| Compound | Space group | Method | Result | expt. |
|---|---|---|---|---|
| NbIrSi (niobium iridium silicide) | Pnma | DFT-PBE | density 11.55 g/cm³; energy above competing phases -193 meV/atom; cohesive energy 7.16 eV/atom; states at Fermi level 0.23 per eV per atom | - |
| MnLaPO | P4/nmm | r2SCANh | band gap by r2SCANh 1.77 eV; excess of the least direct gap over the band gap by r2SCANh 0.06 eV | band gap = 1.0 eV (295 K, infrared transmission) |
| PdPt3Se4 | Cmmm | r2SCAN+rVV10 | net magnetic moment 0.0 μB per atom | - |
| RbBiO2 (rubidium bismuth oxide) | R-3m | DFT (r2SCAN) | density 7.28 g/cm³; energy above competing phases 138 meV/atom; cohesive energy 3.48 eV/atom | - |